Benchmark for Ni(NH3)4(SCN)2 (C2/m)

Volume. Calculations give 10.44 Å³/atom with r²SCAN+rVV10. Experiment gives 10.89 Å³/atom (diffraction).